First-principles data

MACE-MPA-0 (machine-learned potential) run on Co3PdCu2 (P3m1) finished: elastic constant C44 = 68.03 GPa, Poisson's ratio (Hill average) = 0.292, longitudinal speed of sound in a polycrystal = 5.358 km/s, transverse speed of sound in a polycrystal = 2.904 km/s, elastic Debye temperature = 419.2 K
DFT-PBEsol run on α-lithium metagallate finished: theoretical band gap = 3.98 eV [experiment: LiGaO2 (Pna21): band gap = 5.6 eV (powder, optical band gap)]
r2SCAN+rVV10 run on ordered Mo0.75W0.25Te2 (Imm2, orthorhombic), +2% (010) biaxial strain finished: volume = 26.6 Å³ per atom
PET-OMat-S (machine-learned potential) run on CrPdOSe (Pm), -1.5% uniaxial strain along [100] (remark: doubtful: it relaxed to a cell whose proportions differ from the given one's by over 8%) finished: volume = 15.9 Å³ per atom
HSE06@PBE run on Na2PtO2 (Immm, orthorhombic), -1.2% (001) biaxial strain finished: theoretical smallest direct gap = 3.316 eV
Stillinger-Weber (force field) run on Cd3Hg2S2Te3 (Cm, monoclinic), -1.5% (001) biaxial strain finished: energy relative to the unstrained cell = 2.980 meV/atom, mean in-plane stress, positive in tension = -1.064 GPa
RPBE run on thortveitite (Sc2Si2O7) (C2/m), +2% biaxial strain in the (001) plane finished: theoretical smallest direct gap = 4.492 eV
DFT-PBE run on fcc metallic silver finished: density of states within about 0.2 eV of the Fermi level = 0.255 states/eV per atom, mean Fermi velocity = 14.42 10⁵ m/s